DFT results

LAK gives TiPtSi2 in Pmmm (-1% uniaxial strain along [010]) an atomic volume of 14.3 Å³ per atom.

GGA-PBEsol gives ZnAl4As4S in R3m (-3.6% biaxial strain in the (0001) plane) an atomic volume of 21.0 Å³ per atom.

HSE06 predicts that VCaO2H in P4/mmm, no. 123 has an atomic volume of 10.6 Å³ per atom.

MACE-MPA-0 (machine-learned potential) predicts that MgIn5O8 (magnesium indium oxide) in F-43m, no. 216 has an atomic volume of 13.9 Å³ per atom.

r2SCAN+rVV10 predicts that NbZrPt2S8 (niobium zirconium platinum sulfide) in C2/m, no. 12 has an atomic volume of 20.0 Å³ per atom.

r²SCAN gives Ti3VPt2Si3 (titanium vanadium platinum silicide) in P3m1, no. 156 an atomic volume of 17.0 Å³ per atom.

HSE06 predicts that KScBi2O6 in R3 (R3 order with 25% unlike pairs) has an atomic volume of 14.3 Å³ per atom.

vdW-DF2 gives LiCa2CuO4 (lithium calcium copper oxide) in P4/mmm, no. 123 an atomic volume of 12.5 Å³ per atom.

r²SCAN predicts that Hf3B4 (hafnium boride) in Immm, no. 71 (at 15 GPa) has an atomic volume of 10.9 Å³ per atom.

rev-vdW-DF2 predicts that rhombohedral Sb2Te3 in R-3m, no. 166 has an atomic volume of 32.7 Å³ per atom. In experiments on it, the volume is 31.24 Å³/atom (diffraction).

r²SCAN gives Ba2Cu2MnO2Se2 in I4/mmm an atomic volume of 18.8 Å³ per atom.

GGA-PBEsol predicts that ZnWO4 (zinc tungsten oxide) in I4_1/a, no. 88 has an atomic volume of 10.9 Å³ per atom. As measured, ZnWO4 (P2/c) has a volume of 11.07 Å³/atom (293 K, diffraction).

GGA-PBEsol predicts that Al2In3Sb3As2 in Cm, no. 8 (-1% biaxial strain in the (001) plane) has an atomic volume of 29.2 Å³ per atom.

MACE-MPA-0 (machine-learned potential) predicts that Gd6GeTe3Se2 in C2/m, no. 12 (remark: not the ground state) has an atomic volume of 28.0 Å³ per atom.

LDA gives AgAlTe2 in I-42d (at 3 GPa) an atomic volume of 27.8 Å³ per atom. Experiment gives AgAlTe2 (I-42d) at ambient pressure a volume of 29.31 Å³/atom (diffraction).

PET-OMat-S (machine-learned potential) gives ordered Ta0.8Nb0.2Mo in P4/mmm, no. 123 an atomic volume of 16.9 Å³ per atom.

r²SCAN gives TiCdSO6 in P-31c, no. 163 an atomic volume of 10.8 Å³ per atom.

TM gives KCdBiBr6 in P312 an atomic volume of 35.1 Å³ per atom.

optPBE-vdW predicts that intermetallic Pt2NiIrAl6 in P3m1, no. 156 has an atomic volume of 15.8 Å³ per atom.

PET-MAD-S 1.6 (machine-learned potential) gives vacancy-ordered double perovskite Cs2TeBr6 an atomic volume of 37.5 Å³ per atom. Measurements on it find a volume of 35.71 Å³/atom (diffraction).

r²SCAN predicts that W4CoP (tungsten cobalt phosphide) in P4/mcc, no. 124 has an atomic volume of 13.9 Å³ per atom.

r²SCAN predicts that intermetallic Pd9InSn2 in P4/mmm, no. 123 has an atomic volume of 16.1 Å³ per atom.

HSE06 gives Au2AlInO4 in R-3m an atomic volume of 12.9 Å³ per atom.

PET-MAD-S 1.6 (machine-learned potential) gives RuRh2In3 in I4/mmm (+2.25% biaxial strain in the (001) plane) an atomic volume of 16.9 Å³ per atom.

MACE-MPA-0 (machine-learned potential) predicts that L12 Ni3Si has an atomic volume of 10.8 Å³ per atom.

r²SCAN gives LaCuTiO4 (lanthanum copper titanium oxide) in P4/nmm, no. 129 (at 9 GPa) an atomic volume of 11.8 Å³ per atom.

LDA gives BaCdAsF in P4/nmm (+0.75% uniaxial strain along [001]) an atomic volume of 21.9 Å³ per atom.

r²SCAN predicts that tetragonal WO3 in P4/ncc has an atomic volume of 13.6 Å³ per atom. In experiments on it, the volume is 13.74 Å³/atom (diffraction).

r²SCAN predicts that V2SnO6 in C2/c has an atomic volume of 11.3 Å³ per atom.

r²SCAN predicts that Pb4SSe2Te in F222, no. 22 (+1.5% biaxial strain in the (110) plane) has an atomic volume of 30.9 Å³ per atom.

TM predicts that Sc4Se in Cmce has an atomic volume of 24.1 Å³ per atom.

r²SCAN predicts that TiAg4Cu5 in P3m1 has an atomic volume of 14.5 Å³ per atom.